Calculated properties

We ran r2SCAN on δ-Pd2Al3 [P-3m1] (+3.38% shear strain between [0001] and [11-20]) and found that its avg. NN distance rNN is 2.529 Å, its d_min(Pd–first shell) is 2.522 Å and its longest Pd–X distance (X = first-shell neighbor) is 2.944 Å. We ran PBEsol+SOC on SrRu₂Ge₂ [I4/mmm, #139] (remark: doubtful: it includes the strain energy of another functional's geometry) and found that its formation energy from the elements is -0.5 eV atom⁻¹. We ran GLLB-SC on C₅N₄ [R3c, #161] (at 2 GPa) (remark: doubtful) and found that its hole effective mass mh* harmonically averaged over directions is 2.791 m_0. When Cu2CoSn [R3m] (at 2.5 GPa) is calculated with PBEsol, the net spin moment is 0.3 μB per atom. We ran PBEsol on Ru₂PtAl₃ [P4/mmm, #123] and found that its mean atomic volume is 13 A^3/atom. We ran LDA on CuNbSe₃ [R3̄, #148] and found that its computed bandgap is 0.0 eV. We ran HSE06 on CaMgPH [R3̄m, #166] (under biaxial strain of +1% in the (0001) plane) and found that its computed direct gap Eg,dir is 3.151 eV, its hole effective mass mh* harmonically averaged over directions is 0.423 m_0, its E_strained − E_unstrained is 1.378 meV atom⁻¹ and its mean in-plane normal stress in the tension-positive convention is 1.288 GPa. When BeSnPBi [Cc, #9] is calculated with HSE06, the incompressibility is 60 GPa. We ran PBEsol on LuAu₂ [P6/mmm, #191] and found that its mean atomic volume is 20 A^3/atom. When AlGaTe₂ [Cm, #8] is calculated with mBJ (remark: doubtful), the electron band mass is 0.33 m_0. We ran r2SCAN on NpPd₂Ge₂ [I4/mmm, #139] and found that its mean atomic volume is 19 A^3/atom. When La₂ScInO₆ [P2₁/c, #14] (at 9 GPa) is calculated with HSE06, the electron band mass is 0.59 m_0. We ran LDA on pyrite-type GeN₂ ([111] axis strained by -3%, remaining dimensions unchanged) and found that its computed direct gap Eg,dir is 3.452 eV. We ran PET-OMat-S (machine-learned potential) on MoAs2 [Cmc21] and found that its mean atomic volume is 17 A^3/atom. In the lab, MoAs2 (C2) shows a volume of 16.77 Å³/atom (diffraction). When SnGe₅N₈ [F4̄3m, #216] is calculated with GLLB-SC, the electron band mass is 0.19 m_0. When Ti2Se [P63/mmc] (on the lattice of Hf2Se) is calculated with optPBE-vdW, the density of electronic states g(E) within roughly 0.2 eV on either side of the Fermi level is 0.939 states/eV per atom. We ran r2SCAN on PbCdSn2Se4 [Cmme] (remark: doubtful: it includes the strain energy of another functional's geometry) and found that its formation energy from the elements is -0.5 eV atom⁻¹. We ran EAM (force field) on Co₂AgCu₂ [R3̄m, #166] and found that its incompressibility is 138 GPa. We ran r2SCAN on Mg₃Pt₃Zn₂ [Immm, #71] (under biaxial strain of +1% in the (001) plane) and found that its density of electronic states g(E) within roughly 0.2 eV on either side of the Fermi level is 0.244 states/eV per atom, its E_strained − E_unstrained is 1.581 meV atom⁻¹ and its mean in-plane normal stress in the tension-positive convention is 1.594 GPa. We ran PET-OMat-S (machine-learned potential) on TiTa [Pmmn] (on the lattice of TiMo) and found that its Hill-averaged shear modulus GH is 30.05 GPa, its Young's modulus E in the Hill approximation is 85.38 GPa, its ν_VRH is 0.421, its polycrystalline P-wave velocity is 4.332 km/s, its polycrystalline shear wave velocity is 1.602 km/s and its θD from the mean sound velocity is 213.9 K. We ran optB88-vdW on VMnIrRh [Pmmm, #47] (+4.5% biaxial strain parallel to (001), zero out-of-plane strain) (remark: doubtful) and found that its density of electronic states g(E) within roughly 0.2 eV on either side of the Fermi level is 1.011 states/eV per atom, its average Fermi velocity is 3.632 10⁵ m/s, its near-EF spin polarization is -31.46 % and its max. atomic spin moment ms is 2.653 μB. When Rh2CoPtAl4 [R-3m] (-1% biaxial strain in the (0001) plane) is calculated with HSE06, the density of electronic states g(E) within roughly 0.2 eV on either side of the Fermi level is 0.140 states/eV per atom, the near-EF spin polarization is 25.70 % and the max. atomic spin moment ms is 1.653 μB. When C10H8N2S2 [P21/c] (at 4.5 GPa) is calculated with r2SCAN+D3(BJ), the hole effective mass mh* harmonically averaged over directions is 1.151 m_0. When Zr8Ru3Pd [P4/mmm] is calculated with r2SCAN, the incompressibility is 139 GPa.